Simulation summary

1. monoclinic Al3 Pd1 (P2<sub>1</sub>/m): r²SCAN incompressibility 112 GPa
2. orthorhombic Ho3 Te2 Tl1(103) (Immm): the study of adsorption in HSE06 (starting from r2SCAN+rVV10's structures) hydrogen adsorption energy calculated with the HSE06 hybrid functional -0.27 eV
3. double perovskite Ba<sub>2</sub>ZnWO<sub>6</sub>: r²SCAN volume per atom 13 Å³ per atom; vs experiment: volume = 13.37 Å³/atom (diffraction)
4. orthorhombic Fe2 Ga1 Ni5 (Cmmm): r²SCAN average formation energy E<sub>f</sub> for a vacancy set 1.21 eV
5. NaBaYF6 (P3), (01-11) surface: r²SCAN E<sub>surf</sub> 0.5 J m⁻²
6. monoclinic Mo1 N2 Y1 (C2/m): r²SCAN incompressibility 240 GPa
7. tetragonal Au1 Cl3 La4 (I4/mmm): r2SCAN+rVV10 formation energy from the elements -1.7 eV atom⁻¹
8. monoclinic Mn3 O8 Pb2 (C2/m): r2SCAN+rVV10 E<sub>exf</sub> per unit area 32.46 meV/Å²